PBE predicts that the neutral Ge vacancy (V_Ge) (site 4 of 7) in trigonal Ge7 Si1 [No. 156] (calculated in a cell of 32 atoms) has an avg. 1NN radial relaxation around the defect (+ outward, − inward) of -0.184 Å and a largest host-atom relaxation distance of 0.371 Å.
PBEsol gives a (100)-oriented tetragonal C1 Mo1 V1 surface [No. 119] (t_film = 4.2 Å) a work function of 4.26 eV.
PBE gives a (11-20)-oriented trigonal Hg1 Se2 Zn1 surface [No. 156] (t_film = 8.3 Å) a calculated smallest direct gap of 1.319 eV.
PET-MAD-S 1.6+D3(BJ) (machine-learned potential) gives rhombohedral Bi1 S1 Sb1 Te2 [No. 160] a GH of 17.40 GPa, a Young's modulus (Voigt–Reuss–Hill average) of 44.42 GPa, an elastic stiffness c11 of 69.49 GPa, an elastic stiffness c12 of 23.68 GPa, an elastic stiffness c13 of 22.34 GPa and an elastic stiffness c33 of 36.91 GPa.
PBEsol gives Sb incorporated on the Te sublattice (Sb_Te) in cubic Br2 Hg3 Te2 [No. 199] (substitution level 1/8) a maximum atom-resolved spin moment of 0.191 μ_B.
PBEsol predicts that a (10-10) slab of hexagonal TaN (tantalum(III) nitride) [No. 189] (t_film = 7.5 Å) has a work function of 4.40 eV. As measured, TaN (phase not stated) has a work function of 4.3 eV (film, approximate, gate metal).
PBEsol gives Al3Sc4N7 [C2/m] (remark: doubtful) an electron band mass of 0.34 m_e.
WC gives a (010)-oriented orthorhombic Mo1 W1 surface [No. 65] (t_film = 9.0 Å) a work function of 5.00 eV.
HSE06@PBE predicts that a (11-20)-oriented trigonal Ag2 Ba1 S2 surface [No. 164] (t_film = 8.8 Å) has a calculated smallest direct gap of 2.070 eV.
PBEsol predicts that the (11-20) surface of CuAlTe2 [R-3m] (6.0 Å film) (remark: doubtful: it includes the strain energy of another functional's geometry) has a surface energy γ of 0.64 J m⁻².
HSE03 predicts that a (001) slab of rutile (titanium(IV) oxide) (t_film = 8.8 Å) has a conduction band minimum below the vacuum level of 3.40 eV. Experiment gives TiO2 (rutile, P42/mnm) an electron affinity of 3.9 eV (approximate).
PBEsol predicts that a (100)-oriented tetragonal Ag2 As2 Sr1 surface [No. 129] (t_film = 4.4 Å) has a work function of 4.07 eV.
r2SCAN predicts that a (010)-oriented monoclinic Al3 Cu1 surface [No. 12] (t_film = 8.4 Å) has a work function of 4.13 eV.
SevenNet-0 (machine-learned potential) gives a neutral B vacancy (site 1 of 3) in hP12-WB2 [P63/mmc] (48-atom cell, B-rich) an energy of formation of 1.51 eV.
PBE gives the (010) surface of Ba2LaTaO6 [C2/m] (9.2 Å film) a surface energy γ of 1.09 J m⁻².
PBE predicts that a (11-20) film of NbN (about 8 Å thick, with Ta for the outermost Nb) has a DOS within ~0.2 eV of EF of 0.443 states/eV per atom.
PBE gives Co3NiCu2 [C2/m] a DOS within ~0.2 eV of EF of 1.320 states/eV per atom, an electron spin polarization in an energy window around EF of -75.28 % and a maximum atom-resolved spin moment of 1.746 μ_B.
PBE0@PBE predicts that a (10-10)-oriented lonsdaleite elemental silicon surface (H-terminated 13.3 Å slab) (remark: doubtful: differences from other cells or methods may come from unequal k-meshes, smearings or other settings) has a conduction band minimum below the vacuum level of 3.18 eV.
r²SCAN+rVV10 predicts that an ultrathin sheet of hexagonal BN (boron nitride) [No. 187] (3 ML) has a VBM depth below vacuum of 6.02 eV.
rSCAN gives Al incorporated on the C sublattice (Al_C) in buetschliite (K2CaC2O6) (25% Al-doped) (remark: doubtful: the moment doesn't fit the electron count, so bands are partly filled on this k-mesh) a cell spin magnetic moment of 0.875 μ_B and a maximum atom-resolved spin moment of 0.271 μ_B.
PBEsol predicts that trigonal N2 Ta1 W1 [No. 156] has an E_form of -0.54 eV per atom.
PBE predicts that the (110) surface of TaAs [I41md] (6.1 Å film) has a surface energy γ of 1.85 J m⁻².
PBE predicts that the (110) surface of antifluorite Rb2Se [Fm-3m] (17.2 Å film) has a calculated E_gap of 1.53 eV.
r²SCAN+rVV10 predicts that an ultrathin sheet of monoclinic indium(II) selenide (3 ML) has a conduction band minimum below the vacuum level of 4.06 eV. In experiments on InSe (layered, R3m), the electron affinity is 4.45 eV (few layers).